How well do first-principles methods describe melilite-type Ca2ZnGe2O7?

Lattice constant c
- calculated, r2SCAN: 5.166 Å
- lab: 5.186 Å (melilite type, high-temperature polymorph, average structure of incommensurate phase)

Lattice constant a
- calculated, r2SCAN: 7.972 Å
- lab: 7.95 Å (diffraction)

Volume
- calculated, rigid-ion Morse (force field): 14.31 Å³/atom
- calculated, PBEsol: 13.64 Å³/atom
- calculated, r2SCAN+rVV10: 13.43 Å³/atom
- calculated, MACE-MPA-0 (machine-learned potential): 14.15 Å³/atom
- calculated, HSE06: 13.77 Å³/atom
- calculated, r2SCAN: 13.6 Å³/atom
- lab: 13.66 Å³/atom (diffraction)